DFT results

[PET-OMAD-S (machine-learned potential)] TaPO5 (P4/nmm, tetragonal), at a pressure of 10 GPa: volume = 11.2 Å³ per atom [experiment: TaPO5 (P21/c) at ambient pressure: volume 14.08 Å³/atom (diffraction)]